We ran MS-B86bl on Ti2Ru3Al [#123] (+2.4% biaxial strain parallel to (001)) and found that its atomic volume is 14.6 A^3/atom. We ran r²SCAN+D3(BJ) on ZrSc2Pt3Pd3In3 [#44] (+2% biaxial strain parallel to (100)) and found that its atomic volume is 17.7 A^3/atom. We ran MACE-MPA-0 (machine-learned potential) on La3In2Al [#164] and found that its atomic volume is 29.8 A^3/atom. We ran GFN1-xTB (tight binding) on InGaAlBP4 [#82] and found that its atomic volume is 20.0 A^3/atom. When RuGeSi [#189] is calculated with r2SCAN meta-GGA, the atomic volume is 14.6 A^3/atom. When Ca4PAsBr2 [P2/m] is calculated with mBEEF, the atomic volume is 28.6 A^3/atom. When CdZn5S4Se2 [#156] is calculated with PET-OMat-S (machine-learned potential), the atomic volume is 22.3 A^3/atom. Measurements on Mg2SiO4 (Pnma) at ambient pressure find a volume of 10.37 Å³/atom (298 K, diffraction). We ran DFT-LDA on Mg2SiO4 [#36] (under 20 GPa pressure) and found that its atomic volume is 7.8 A^3/atom. We ran r2SCAN meta-GGA on Ti2TaMoNb2C6 [C2] and found that its atomic volume is 10.7 A^3/atom. When RbCaH2F [P4/mmm] (+0.8% uniaxial strain along [100]) is calculated with N12, the atomic volume is 17.8 A^3/atom. We ran rVV10 on Hf2TaS3Te3 [#156] and found that its atomic volume is 25.6 A^3/atom. When BeCu2BrCl3 [#8] (-2.4% biaxial strain parallel to (010)) is calculated with HSE06 hybrid DFT, the atomic volume is 21.5 A^3/atom. When Pb3MgSnTe5 [#160] is calculated with PBEsol0, the atomic volume is 31.3 A^3/atom. When Ca2As2O7 [#2] is calculated with PET-OMat-S (machine-learned potential), the atomic volume is 13.6 A^3/atom. When Al3PAs2 [P3m1] (-1% uniaxial strain along [1-100]) is calculated with GFN1-xTB (tight binding), the atomic volume is 21.4 A^3/atom. We ran r2SCAN meta-GGA on LaLuPt2 [#38] and found that its atomic volume is 23.0 A^3/atom. We ran TPSS on Tl2H2IBr3 [#42] and found that its atomic volume is 31.8 A^3/atom. We ran r²SCAN+rVV10 on FeIr4 [#166] and found that its atomic volume is 13.7 A^3/atom. We ran HSE06 hybrid DFT on Sc2AsTe [#194] (-3% biaxial strain parallel to (0001)) and found that its atomic volume is 21.8 A^3/atom. We ran HSE06 hybrid DFT on Hf2RuCu [#225] and found that its atomic volume is 17.0 A^3/atom. Measurements on Fe3Ga (Pm-3m) find a volume of 12.67 Å³/atom (diffraction). When L12 Fe3Ga [Pm-3m] is calculated with PET-OMat-S (machine-learned potential), the atomic volume is 12.2 A^3/atom. When Y3Ru2Au [#123] (+1.5% [100] uniaxial strain) is calculated with r2SCAN meta-GGA, the atomic volume is 20.8 A^3/atom. When CuAl3 [#15] is calculated with optB88-vdW, the atomic volume is 15.3 A^3/atom. When Ir5Tl [#65] is calculated with BLYP, the atomic volume is 16.7 A^3/atom. In experiments on VAsO5 (P21/c), the volume is 11.92 Å³/atom (298 K, diffraction). We ran BEEF-vdW on VAsO5 [#129] and found that its atomic volume is 14.0 A^3/atom. We ran DFT (PBEsol) on K2HgTe [#225] and found that its atomic volume is 34.2 A^3/atom. When Cs2LiInCl6 (R-3m) at ambient pressure is measured, the volume is 28.02 Å³/atom (diffraction). When Cs2LiInCl6 [#225] (under 1 GPa pressure) is calculated with r2SCAN meta-GGA, the atomic volume is 26.6 A^3/atom. When Li3SbS4 [#121] is calculated with vdW-DF3-opt2, the atomic volume is 21.5 A^3/atom. When GaAuBi2 [#160] (under 1.5 GPa pressure) is calculated with PET-MAD-S 1.6 (machine-learned potential), the atomic volume is 31.1 A^3/atom. We ran HISS on Nb2C [#164] and found that its atomic volume is 13.8 A^3/atom. We ran DFT (PBEsol) on Si4C3Ge [#121] (under 7.5 GPa pressure) and found that its atomic volume is 12.0 A^3/atom. When AlNb2W3 [#10] is calculated with HSEsol, the atomic volume is 16.0 A^3/atom.